compound	symmetry	system	theory	remark	result	experiment
Tl4HgTe3	I222	-	r²SCAN+rVV10	-	ΔH<sub>f</sub> -0.29 eV atom⁻¹	-
Ni<sub>3</sub>O<sub>3</sub>F	No. 166	-	r²SCAN+U	-	total magnetic moment per atom 0.14 μB per atom	-
Sr2NiFe2N3	C2/c	-	PBE	-	ΔH<sub>f</sub> -0.55 eV atom⁻¹	-
NiLaSrO<sub>4</sub>	No. 107	-	PBE	-	total magnetic moment per atom 0.00 μB per atom	-
Cr2Mo2Si2N7	P-3m1	-	r²SCAN	-	ΔH<sub>f</sub> -0.91 eV atom⁻¹	-
NbTaCN	No. 160	without spin polarization	r²SCAN	-	ΔH<sub>f</sub> -0.90 eV atom⁻¹	-
Mg5As3H	P-43m	-	r²SCAN+rVV10	-	V/N 21.1 Å^3/atom	-
PrZr3F15	R3m	-	PBE	-	V/N 14.8 Å^3/atom	volume 14.09 Å³/atom (293 K, diffraction)
CrFeLi<sub>2</sub>O<sub>4</sub>	No. 15	-	PBE	-	maximum local magnetic moment 3.65 Bohr magnetons; magnetisation μ<sub>0M</sub> 0.00 T; energy of the lowest non-ferromagnetic order relative to the ferromagnetic state -91 meV per magnetic atom	-
HfGeF<sub>8</sub>	No. 15	-	r²SCAN	-	total magnetic moment per atom 0.00 μB per atom	-
stumpflite (PtSb)	-	compare: mixture	PBEsol	-	PBEsol equilibrium volume 20.60 Å^3/atom; PBEsol formation energy -0.412 eV atom⁻¹	volume 20.10 Å³/atom (diffraction), formation enthalpy -105 kJ/mol (298.15 K, direct synthesis calorimetry)
Mo<sub>2</sub>Cs<sub>3</sub>Br<sub>9</sub>	No. 160	-	r²SCAN	-	maximum local magnetic moment 2.14 Bohr magnetons; magnetisation μ<sub>0M</sub> 0.14 T	-
Sr2CuFeO4	P4/mmm	-	r²SCAN+rVV10	-	total magnetic moment per atom 0.00 μB per atom	-
Zn<sub>2</sub>Ni<sub>3</sub>CoP<sub>2</sub>	No. 6	-	r²SCAN	-	ΔH<sub>f</sub> -0.30 eV atom⁻¹	-
La2MgBe2Si2O10	P21/c	-	r²SCAN	-	ε<sub>∞</sub> (r2SCAN) 3.33	-
Bi<sub>2</sub>Tl<sub>3</sub>O<sub>4</sub>Br<sub>3</sub>	No. 123	-	r²SCANh	-	ΔH<sub>f</sub> -1.07 eV atom⁻¹	-
AgLuOTe	No. 129	-	r²SCAN+rVV10	-	crystal density 9.12 g cm⁻³; cohesive energy E<sub>c</sub> 5.26 eV atom⁻¹	-
Gd<sub>2</sub>O<sub>2</sub>Te	No. 139	-	r²SCAN	-	crystal density 7.95 g cm⁻³; cohesive energy E<sub>c</sub> 6.39 eV atom⁻¹	-
ThCuAl	P63mc	-	r²SCAN	-	V/N 21.5 Å^3/atom	-
Sn<sub>2</sub>Pd<sub>3</sub>Ba	No. 183	-	r²SCAN	-	ΔH<sub>f</sub> -0.66 eV atom⁻¹	-
Ag2P2O7	C2/m	-	r²SCAN	the crystal is unstable	ΔE for O<sub>2</sub> release 0.20 eV per molecule	-
SnO	No. 148	-	optB86b-vdW	-	ΔH<sub>f</sub> -1.33 eV atom⁻¹	SnO (tetragonal, P4/nmm): formation enthalpy -286 kJ/mol
NaCu2H3S2O10	C2/m	-	r²SCAN	-	V/N 9.9 Å^3/atom	-
NaMnCl4	Fdd2	-	r²SCAN+U	-	ΔH<sub>f</sub> -1.50 eV atom⁻¹	-
In<sub>6</sub>PtGe<sub>2</sub>O<sub>9</sub>	No. 225	-	PBE	-	crystal density 7.26 g cm⁻³; signed distance to the hull of all other phases (positive above) -35 meV atom⁻¹; cohesive energy E<sub>c</sub> 4.44 eV atom⁻¹	-
ZnMg<sub>3</sub>Ca<sub>2</sub>P<sub>4</sub>	No. 6	-	r²SCANh	-	V/N 20.9 Å^3/atom	-
BiLuO<sub>3</sub>	No. 62	-	r²SCAN+rVV10	-	ΔH<sub>f</sub> -2.50 eV atom⁻¹	-
NiNbB	No. 216	-	PBE	-	total magnetic moment per atom 0.00 μB per atom	-
K<sub>2</sub>TeO<sub>3</sub>	No. 157	-	HSE06	-	total magnetic moment per atom 0.00 μB per atom	-
TlPdSm	No. 189	-	PBE	-	ΔH<sub>f</sub> -0.65 eV atom⁻¹	-
AlNaS<sub>2</sub>	No. 122	-	r²SCANh	-	ΔH<sub>f</sub> -1.45 eV atom⁻¹	-
SnAuCe	No. 216	-	r²SCAN	-	ΔH<sub>f</sub> -0.89 eV atom⁻¹	-